| formula | space group | case | measured | method | remark | result |
|---|---|---|---|---|---|---|
| TiTaCN | P4/mmm | - | - | PW91 | - | N(E) within ~0.2 eV of EF 0.343 states/eV per atom; mean magnitude of the group velocity on the Fermi surface 7.918 10⁵ m/s |
| L12 TaRh3 | Pm-3m | - | - | r2SCAN | - | N(E) within ~0.2 eV of EF 0.504 states/eV per atom; mean magnitude of the group velocity on the Fermi surface 5.470 10⁵ m/s |
| TiSiN | No. 109 | - | - | PBEsol | - | N(E) within ~0.2 eV of EF 0.751 states/eV per atom; intraband plasma frequency ωp (isotropic average) 3.660 eV; intraband plasma frequency ωp (E ∥ ab) 3.839 eV; Drude plasma frequency for light polarized along c 3.273 eV; mean ρ0 × λ over crystal directions 10.65 10⁻¹⁶ Ω m²; in-plane ρ0 × λ (⊥ c) 9.476 10⁻¹⁶ Ω m² |
| PdCuSn2 | No. 164 | - | - | optB86b-vdW | - | N(E) within ~0.2 eV of EF 0.342 states/eV per atom; mean magnitude of the group velocity on the Fermi surface 10.04 10⁵ m/s |
| RuW2MoC4 | No. 25 | at the lattice parameters of TaW2MoC4 | - | r2SCAN | - | N(E) within ~0.2 eV of EF 0.383 states/eV per atom |
| full-Heusler LiPd2Ge | - | - | - | r2SCAN+rVV10 | - | N(E) within ~0.2 eV of EF 0.421 states/eV per atom; mean magnitude of the group velocity on the Fermi surface 7.619 10⁵ m/s |
| TiNbC2 | No. 164 | - | - | PBEsol | - | N(E) within ~0.2 eV of EF 0.364 states/eV per atom; mean magnitude of the group velocity on the Fermi surface 4.775 10⁵ m/s; arithmetic mean of the Voigt and Reuss shear moduli 160.1 GPa; E_VRH 399.8 GPa; elastic stiffness coefficient c11 472.0 GPa; elastic stiffness coefficient c12 142.7 GPa |
| B19 WIr | Pmma | - | - | LDA | - | N(E) within ~0.2 eV of EF 0.599 states/eV per atom; mean magnitude of the group velocity on the Fermi surface 6.020 10⁵ m/s |
| TiHfCO | No. 123 | at the lattice parameters of TiHfCN | - | PBEsol | - | N(E) within ~0.2 eV of EF 0.396 states/eV per atom; mean magnitude of the group velocity on the Fermi surface 6.228 10⁵ m/s; intraband plasma frequency ωp (isotropic average) 6.444 eV; intraband plasma frequency ωp (E ∥ ab) 6.821 eV; Drude plasma frequency for light polarized along c 5.613 eV; mean ρ0 × λ over crystal directions 8.103 10⁻¹⁶ Ω m² |
| WGeSi | No. 43 | - | - | LDA | - | N(E) within ~0.2 eV of EF 0.389 states/eV per atom |
| Mo2RhPt | No. 99 | - | - | r2SCAN | - | N(E) within ~0.2 eV of EF 0.603 states/eV per atom; mean magnitude of the group velocity on the Fermi surface 5.051 10⁵ m/s; arithmetic mean of the Voigt and Reuss shear moduli 95.37 GPa; E_VRH 256.2 GPa; elastic stiffness coefficient c11 508.7 GPa; elastic stiffness coefficient c12 98.00 GPa |
| A15 V3Si | - | - | - | PBE | - | N(E) within ~0.2 eV of EF 1.473 states/eV per atom |
| LaRu2Si2 | I4/mmm | - | - | optB88-vdW | - | N(E) within ~0.2 eV of EF 0.442 states/eV per atom |
| TiCoAg2 | No. 99 | - | - | PBEsol | - | N(E) within ~0.2 eV of EF 0.647 states/eV per atom; mean magnitude of the group velocity on the Fermi surface 3.383 10⁵ m/s; arithmetic mean of the Voigt and Reuss shear moduli 38.04 GPa; E_VRH 104.4 GPa; elastic stiffness coefficient c11 181.6 GPa; elastic stiffness coefficient c12 111.1 GPa |
| fcc Cu | - | -1.6% isotropic strain within the (001) plane | unstrained Cu (Fm-3m): plasma energy 9.3 eV (bulk, Drude parameter), plasma energy 8.8 eV (by fitting optical data), plasma energy 8.76 eV (Drude fit to optical data) | r2SCAN | - | N(E) within ~0.2 eV of EF 0.284 states/eV per atom; mean magnitude of the group velocity on the Fermi surface 11.42 10⁵ m/s; intraband plasma frequency ωp (isotropic average) 9.301 eV; intraband plasma frequency ωp (E ∥ ab) 9.287 eV; Drude plasma frequency for light polarized along c 9.328 eV; mean ρ0 × λ over crystal directions 6.517 10⁻¹⁶ Ω m² |
| AgIn | No. 164 | - | - | BLYP | - | N(E) within ~0.2 eV of EF 0.345 states/eV per atom; mean magnitude of the group velocity on the Fermi surface 9.986 10⁵ m/s |
| AgSn2 | No. 225 | at the lattice parameters of PtSn2 | - | WC | doubtful | N(E) within ~0.2 eV of EF 0.476 states/eV per atom; mean magnitude of the group velocity on the Fermi surface 10.92 10⁵ m/s |
| LaZn | Pm-3m | - | - | PBEsol | - | N(E) within ~0.2 eV of EF 1.008 states/eV per atom; mean magnitude of the group velocity on the Fermi surface 4.278 10⁵ m/s; arithmetic mean of the Voigt and Reuss shear moduli 26.93 GPa; E_VRH 69.15 GPa; elastic stiffness coefficient c11 73.70 GPa; elastic stiffness coefficient c12 43.16 GPa |
| WMoNSi | No. 25 | - | - | r2SCAN | - | N(E) within ~0.2 eV of EF 0.382 states/eV per atom; mean magnitude of the group velocity on the Fermi surface 3.955 10⁵ m/s; intraband plasma frequency ωp (isotropic average) 4.034 eV; mean ρ0 × λ over crystal directions 15.41 10⁻¹⁶ Ω m² |
| hexagonal close-packed Re | - | biaxially strained by +2.4% in the (0001) plane, cell otherwise fixed | - | AM05 | - | N(E) within ~0.2 eV of EF 0.881 states/eV per atom; intraband plasma frequency ωp (isotropic average) 7.236 eV; intraband plasma frequency ωp (E ∥ ab) 6.662 eV; Drude plasma frequency for light polarized along c 8.265 eV; mean ρ0 × λ over crystal directions 5.939 10⁻¹⁶ Ω m²; in-plane ρ0 × λ (⊥ c) 6.898 10⁻¹⁶ Ω m² |
| VNi3 | No. 139 | at the lattice parameters of NbNi3 | - | PBEsol | - | N(E) within ~0.2 eV of EF 0.758 states/eV per atom; mean magnitude of the group velocity on the Fermi surface 2.485 10⁵ m/s; largest local spin magnetic moment μ_spin 0.000 μB |
| AuCuIn | F-43m | - | - | LDA | - | N(E) within ~0.2 eV of EF 0.384 states/eV per atom; mean magnitude of the group velocity on the Fermi surface 11.21 10⁵ m/s |
| Ag | Fm-3m | - | plasma energy 8.9 eV (Drude fit to optical data) | r2SCAN | - | N(E) within ~0.2 eV of EF 0.257 states/eV per atom; mean magnitude of the group velocity on the Fermi surface 14.73 10⁵ m/s; intraband plasma frequency ωp (isotropic average) 9.343 eV; mean ρ0 × λ over crystal directions 8.494 10⁻¹⁶ Ω m² |
| fcc Pt | - | - | shear modulus 60.9 GPa (annealed), Young's modulus 172 GPa (293 K), C11 347 GPa (fcc), C12 251 GPa (fcc) | AM05 | - | N(E) within ~0.2 eV of EF 1.743 states/eV per atom; mean magnitude of the group velocity on the Fermi surface 4.430 10⁵ m/s; arithmetic mean of the Voigt and Reuss shear moduli 69.10 GPa; E_VRH 192.3 GPa; elastic stiffness coefficient c11 367.3 GPa; elastic stiffness coefficient c12 258.0 GPa |
| Ta | Im-3m | - | plasma energy 6.2 eV | LDA | - | N(E) within ~0.2 eV of EF 1.274 states/eV per atom; mean magnitude of the group velocity on the Fermi surface 6.366 10⁵ m/s; intraband plasma frequency ωp (isotropic average) 9.439 eV; mean ρ0 × λ over crystal directions 3.982 10⁻¹⁶ Ω m² |
| RuCu2Al | No. 216 | - | - | r2SCAN | doubtful | N(E) within ~0.2 eV of EF 0.337 states/eV per atom |
| Hf2CO | No. 166 | - | - | r2SCAN | - | N(E) within ~0.2 eV of EF 0.248 states/eV per atom; mean magnitude of the group velocity on the Fermi surface 7.441 10⁵ m/s; intraband plasma frequency ωp (isotropic average) 6.175 eV; intraband plasma frequency ωp (E ∥ ab) 7.085 eV; Drude plasma frequency for light polarized along c 3.742 eV; mean ρ0 × λ over crystal directions 12.02 10⁻¹⁶ Ω m² |
| CsCl-type SrCd | - | sheared by +1.12% between the [001] and [110] axes | - | LDA | - | N(E) within ~0.2 eV of EF 0.642 states/eV per atom; mean magnitude of the group velocity on the Fermi surface 5.923 10⁵ m/s; total energy per atom referenced to zero strain 0.290 meV per atom; shear stress τ 0.287 GPa |
| Cu3Sb | No. 225 | - | - | MS2 | - | N(E) within ~0.2 eV of EF 0.316 states/eV per atom; mean magnitude of the group velocity on the Fermi surface 6.466 10⁵ m/s |
| hexagonal TiB2 | - | - | - | PW91 | - | N(E) within ~0.2 eV of EF 0.137 states/eV per atom |
| Zr2Mo2CN | I-4m2 | - | - | PBEsol | - | N(E) within ~0.2 eV of EF 0.785 states/eV per atom; arithmetic mean of the Voigt and Reuss shear moduli 80.58 GPa; E_VRH 210.9 GPa; elastic stiffness coefficient c11 371.5 GPa; elastic stiffness coefficient c12 120.7 GPa; elastic stiffness coefficient c13 136.0 GPa |
| cubic CaAuBi | - | - | - | PBEsol | - | N(E) within ~0.2 eV of EF 0.125 states/eV per atom; arithmetic mean of the Voigt and Reuss shear moduli 28.51 GPa; E_VRH 73.73 GPa; elastic stiffness coefficient c11 92.68 GPa; elastic stiffness coefficient c12 42.74 GPa; elastic stiffness coefficient c44 31.15 GPa |